Q: What does RPBE give for tetragonal SrFeCO₂ (P4/mmm)?
A: The volume is 12.4 Å3/atom.

Task: estimate the rSCAN result for BaCaMg4Bi4 (P2/m).
Answer: volume 32.3 Å3/atom

Task: estimate the MACE-MPA-0 (machine-learned potential) result for cubic Pr₂NiTiO₆ (Fm-3m) (at 4 GPa).
Answer: volume 11.8 Å3/atom

When unstrained ZnSe (F-43m) is measured, the volume is 22.55 Å³/atom (diffraction).
Task: estimate the MACE-MPA-0 (machine-learned potential) result for rhombohedral zinc selenide (R3m) ((0001) biaxial strain, ε = +1.5%).
Answer: volume 24.3 Å3/atom

Q: What does MACE-MPA-0 (machine-learned potential) give for tetragonal TaTiRu₂ (P4/mmm)?
A: The volume is 15.2 Å3/atom.

Task: estimate the DFT (PBE) result for hexagonal CoCu (P-6m2).
Answer: volume 11.5 Å3/atom

Task: estimate the DFT (PBE) result for ZrTi3O8 (C222).
Answer: volume 12.4 Å3/atom

Task: estimate the SevenNet-l3i5 (machine-learned potential) result for rhombohedral Ca₂SiCO₆ (R32).
Answer: volume 13.5 Å3/atom

Task: estimate the GFN1-xTB (tight binding) result for monoclinic Ti₅NbC₃N₃ (Cm) (-2.4% [100] uniaxial strain).
Answer: volume 8.9 Å3/atom

Q: What does r²SCAN+D3(BJ) give for trigonal Mo₂SSe₂Te (P3m1)?
A: The volume is 20.8 Å3/atom.

Q: What does rigid-ion Morse (force field) give for Sn3GeO8 (P2/m)?
A: The volume is 11.3 Å3/atom.

Measurements on NiS (R3m) find a volume of 14.02 Å³/atom (diffraction).
Task: estimate the PBE+D2 result for NiS (Fm-3m).
Answer: volume 12.9 Å3/atom

As measured, VPt3 (Pm-3m) has a volume of 14.59 Å³/atom (diffraction).
Task: estimate the DFT (PBEsol) result for cubic VPt₃ (Pm-3m).
Answer: volume 14.5 Å3/atom

Q: What does MACE-MPA-0 (machine-learned potential) give for tetragonal KLaTi₂O₆ (P4/mmm) (Amm2 starting geometry)?
A: The volume is 12.2 Å3/atom.

Q: What does DFT (PBE) give for tetragonal Mn₇OsRu₈Sn₈ (I4/mmm)?
A: The volume is 18.0 Å3/atom.

When MgAu (Pm-3m) is measured, the volume is 17.48 Å³/atom (diffraction).
Task: estimate the PET-MAD-S 1.6 (machine-learned potential) result for B2 MgAu.
Answer: volume 17.6 Å3/atom

Task: estimate the rigid-ion Morse (force field) result for tetragonal Ba₂TiSnO₆ (P4/mmm) (at 8 GPa).
Answer: volume 12.8 Å3/atom

Experimentally, MgTe (P63mc) has a volume of 32.42 Å³/atom (diffraction).
Task: estimate the DFT (LDA) result for MgTe (F-43m).
Answer: volume 32.5 Å3/atom

Q: What does PET-OMAD-S (machine-learned potential) give for tetragonal BaCaHf₂O₆ (P4/mmm) (at 3 GPa)?
A: The volume is 13.6 Å3/atom.

Measurements on LaNi5 (P6/mmm) find a volume of 14.42 Å³/atom (diffraction).
Q: What does SevenNet-l3i5 (machine-learned potential) give for CaCu5-type lanthanum pentanickel (P6/mmm)?
A: The volume is 14.2 Å3/atom.

Experiment gives PbZrO3 (Pbam) at ambient pressure a volume of 14.27 Å³/atom (100 K, diffraction).
Task: estimate the DFT (PBEsol) result for cubic perovskite PZO (at 8 GPa).
Answer: volume 13.5 Å3/atom

Q: What does SevenNet-0+D3(BJ) (machine-learned potential) give for InAl3O6 (R3) (+3% biaxial strain in the (11-20) plane)?
A: The volume is 9.9 Å3/atom.

Task: estimate the CHGNet 0.3.0 (machine-learned potential) result for rhombohedral NbSi₆C₇ (R3m) ((0001) biaxial strain, ε = -1%).
Answer: volume 10.9 Å3/atom

Q: What does SevenNet-l3i5 (machine-learned potential) give for monoclinic Bi₃SbSe₃Te₃ (Cm)?
A: The volume is 33.0 Å3/atom.